Calculated properties

rutile GeO2 (space group P4_2/mnm)
functional: GGA-PBEsol
hole eff. mass (directional harmonic avg.): 1.270 m₀
G_Hill: 131.0 GPa
Young's modulus E in the Hill approximation: 330.1 GPa
single-crystal elastic constant C11: 289.3 GPa
single-crystal elastic constant C12: 172.1 GPa
single-crystal elastic constant C13: 167.4 GPa
experiment: shear modulus 150.9 GPa (rutile, 293 K, Hill average of single-crystal elastic constants, ultrasonic pulse), Young's modulus 378 GPa (tetragonal), C11 337.2 GPa (rutile structure, 298 K), C12 188.2 GPa (rutile structure, 298 K), C13 187.4 GPa (single crystal, ultrasonics)

c-BAs, -0.8% biaxial strain in the (111) plane
functional: GGA-PBE
computed E_gap: 1.13 eV
experiment: unstrained BAs (zincblende, F-43m): band gap 1.83 eV (single crystal, UV-Vis transmission)